PBE0+SOC predicts that rhombohedral Li2SiWO6 (R3) has a computed band gap of 5.32 eV.

rVV10 predicts that CS2 (P42/mnm) (at 2 GPa) (remark: without LO-TO splitting) has a maximum zone-center phonon frequency (no LO-TO splitting) of 1485 cm^-1. When CS2 (Cmce) at ambient pressure is measured, the highest zone-centre phonon is 1530 cm⁻¹ (ATR infrared).

MACE-MPA-0 (machine-learned potential) predicts that trigonal Bi2BaO6 (P-31m) (at 7.5 GPa) has a cell volume per atom of 16.5 Å^3/atom.

GGA-PBEsol gives AgCd2AlS4 (I-42m) (remark: doubtful) an orientationally averaged effective hole mass (harmonic average) of 0.670 m₀.

GGA-PBEsol gives LiBiO3 (R3c) a Debye temperature (elastic) of 431.8 K.

GGA-PBEsol predicts that cubic CuBC4N4 (copper(I) tetracyanoborate) (P-43m) (-2% biaxial strain in the (110) plane) has a computed band gap of 3.27 eV.

r²SCAN gives tetragonal Mg2STe (P-4m2) an energy relative to the ordered I-42d structure of 24.99 meV per atom.

HSE gives CaMg5Se6 (C2/m) an effective mass of electrons of 0.34 m₀.